Computed values

[DFT (PBEsol)] TiMo3Ru4 [P-6m2]: V/N = 14.3 Å3/atom
[DFT (PBEsol)] Ra2LaBiO6 [C2/m]: V/N = 17.3 Å3/atom
[r2SCAN meta-GGA] Ta2Mo3C2N3 [P-6m2]: V/N = 10.5 Å3/atom
[r2SCAN meta-GGA] TaRuCo [P63/mmc]: V/N = 13.6 Å3/atom
[vdW-DF-C09] Zr4RhGa [I422]: V/N = 19.4 Å3/atom
[r2SCAN meta-GGA] V₃CoIr₂ [C2/m]: V/N = 13.0 Å3/atom
[r2SCAN meta-GGA] MgYNi₂Ga₂ [C2/m]: V/N = 16.6 Å3/atom
[r2SCAN+D4] AlCu [P6/mmm], uniaxial strain ε = -1.2% along [1-100]: V/N = 14.7 Å3/atom; vs observed: unstrained AlCu (C2/m): volume = 14.03 Å³/atom (diffraction)
[PET-OMAD-S+D3(BJ) (machine-learned potential)] CsRbLi₂TiSe₄ [P2]: V/N = 26.3 Å3/atom
[vdW-DF] Ca₄AsBiO [I4mm]: V/N = 26.0 Å3/atom
[PET-MAD-S 1.6 (machine-learned potential)] InGa₂AlP₄ [Pmm2]: V/N = 21.6 Å3/atom
[mBEEF] GeO2 [Pa-3]: V/N = 8.6 Å3/atom; vs observed: GeO2 (P42/mnm): volume = 9.26 Å³/atom (diffraction)
[r2SCAN meta-GGA] V₂IrC [R3m], uniaxial strain ε = -0.5% along [11-20]: V/N = 11.4 Å3/atom
[r2SCAN meta-GGA] half-Heusler NbRhSn: V/N = 19.6 Å3/atom; vs observed: volume = 19.21 Å³/atom (diffraction)
[DFT-LDA] CuAlCOCl4 [P-1], -1% uniaxial strain along [100]: V/N = 21.0 Å3/atom; vs observed: unstrained CuAlCOCl4 (P-1): volume = 24.41 Å³/atom (298 K, diffraction)
[r2SCANh] beta-Ge₃N₄ [P6₃/m], under 10 GPa: V/N = 11.7 Å3/atom